[r2SCAN] As2P2S4 (space group C2/c): density ρ = 2.67 g/cm³, E_compound − E_competing phases = 28 meV per atom
[r2SCAN+U] Li3VF6 (space group C2/m): ΔHf = -3.17 eV/atom
[r2SCAN+rVV10] silver magnesium aluminum chloride AgMgAlCl6 (space group P312): average volume per atom = 22.6 Å^3/atom
[r2SCAN] intermetallic HfBe2 (space group P63/mmc): density ρ = 8.33 g/cm³, E_coh = 4.86 eV/atom, N(EF) = 0.216 per eV per atom; vs lab value: HfBe2 (P6/mmm): density = 8.322 g/cm³ (X-ray density)
[r2SCAN] lithium zirconium telluride LiZrTe2 (space group P-3m1): ΔHf = -1.12 eV/atom
[r2SCAN+rVV10] thallium copper thorium selenide TlCuThSe3 (space group Cmcm): density ρ = 7.57 g/cm³, E_compound − E_competing phases = -22 meV per atom, E_coh = 4.71 eV/atom
[vdW-DF-cx] CNb2Sb2 (space group R-3m): average volume per atom = 19.3 Å^3/atom
[r2SCAN] yttrium rhodium silicide YRh2Si2 (space group I4/mmm): lowest plasma frequency ωp along any direction = 3.76 eV, ωp (maximum over directions) = 5.28 eV, root-mean-square Fermi speed ⟨v_F²⟩^(1/2) = 5.09 10⁵ m/s, ρλ figure of merit = 15.3 10⁻¹⁶ Ω m², ρλ along the best axis = 10.9 10⁻¹⁶ Ω m², ρ0λ along the worst transport axis = 19.0 10⁻¹⁶ Ω m²
[optB86b-vdW] indium sulfide In2S3 (space group P-3m1): average volume per atom = 24.5 Å^3/atom; vs lab value: In2S3 (R-3c): volume = 21.83 Å³/atom (diffraction)
[r2SCAN, from the optical spectrum] intermetallic TlBi (space group Pm-3m): free-carrier plasma frequency ωp = 8.36 eV
[DD-r2SCANH with spin-orbit coupling] cesium aluminum oxide CsAlO2 (space group Fd-3m): calculated bandgap energy = 8.04 eV
[r2SCAN] Se4SiSrZn (space group Ama2): magnetic moment per atom = 0.00 μ_B/atom
[r2SCAN] rubidium tungsten rhenium oxide Rb4WRe2O12 (space group I-42d): ΔHf = -2.12 eV/atom
[r2SCAN+rVV10] lanthanum tin selenide La2SnSe4 (space group I212121): magnetic moment per atom = 0.00 μ_B/atom
[r2SCAN+rVV10 with independent particles and HSE06's gap, at 589 nm] beta-Li3TaO4 (space group C2/c): birefringence Δn at 589 nm for a photon energy below the direct gap = 0.036, refractive index n at 589 nm (below the direct band gap) = 1.94
[r2SCAN] Pd5Bi (space group P-62m): magnetic moment per atom = 0.00 μ_B/atom
[PBEsol] Zr3B4C (space group R-3m): mean linear thermal expansion coefficient at 300 K (full QHA, PBEsol) = 5.0 ×10⁻⁶ K⁻¹, PBEsol thermal expansion mode cancellation ratio −α_neg/α_pos at 300 K = 0.0 %
[PBE] lithium aluminum boride Li5AlB2 (space group P3m1): ΔHf = -0.09 eV/atom
[phonons at Γ and the response to a field (r2SCAN+D4)] Bi2S3 (space group R-3m), temperature: 300, bands: hse06, carriers: electrons, doping: 19: static dielectric constant used in AMSET = 56.0, effective polar optical phonon energy = 32 meV
[r2SCAN+rVV10] cubic double perovskite AgCs2I6Sb: magnetic moment per atom = 0.00 μ_B/atom
[PBEsol] titanium tantalum boride TiTa2B4 (space group Immm): ρ(300 K) = 8.8 μΩ·cm
[HSE06] Li2TaNbO6 (space group R3): calculated bandgap energy = 5.13 eV
[r2SCAN+rVV10] sodium niobium nitride NaNbN2 (space group Fd-3m): electron effective mass for density of states calculations = 0.23 mₑ, m*e along the lightest axis = 0.16 mₑ, largest principal value of the conduction-band effective mass tensor = 0.16 mₑ, interband spacing to the next-higher band at the electron band edge = 0.00 eV, hole DOS mass = 4.44 mₑ, effective hole mass mh* along the direction of smallest mass = 1.23 mₑ
[HSE06] CCsNS (space group Pnma): calculated smallest direct gap = 5.52 eV
[PBEsol, quasi-harmonic to first order] lithium silver bromide Li2AgBr3 (space group P-3m1): αL (directional mean, 300 K, PBEsol) = 42.4 ×10⁻⁶ K⁻¹, mode-averaged Grüneisen parameter at 300 K calculated with the PBEsol functional = 2.15, PBEsol thermal pressure coefficient at 300 K = 4.03 MPa/K
[r2SCAN+rVV10] intermetallic Pt2Ag3 (space group P63/mmc): ΔHf = -0.01 eV/atom
[phonons alone in r2SCAN, at 300 K] sodium platinum hydride NaPtH3 (space group Pm-3m): r2SCAN electron mean free path at 300 K = 108.4 nm
[r2SCAN] BN2Na3 (space group Immm) (remark: without LO-TO splitting): highest Γ-point phonon frequency = 1690 cm^-1
[a learned potential, harmonic, on a structure that the potential relaxed and DFT didn't] RbWO4H (space group P21/c): lowest zone-center optical phonon frequency (MLIP, imaginary shown as negative) = 32 cm^-1, MLIP highest zone-center phonon frequency without the non-analytical correction = 3499 cm^-1, MLIP-predicted frequency of the softest cell-doubling mode (negative for an unstable mode) = -52 cm^-1, imaginary soft-mode frequency from an ML potential (most negative value, 0 if none) = -52 cm^-1, highest phonon wavenumber calculated with a machine-learning force field = 3500 cm^-1
[r2SCAN] B2In2O10Si3 (space group Fdd2): ΔHf = -2.47 eV/atom
[r2SCAN] GeLi2O4Sr (space group I-42m) (remark: without LO-TO splitting): highest Γ-point phonon frequency = 727 cm^-1
[r2SCAN] GeO7Zr3 (space group R3m): magnetic moment per atom = 0.00 μ_B/atom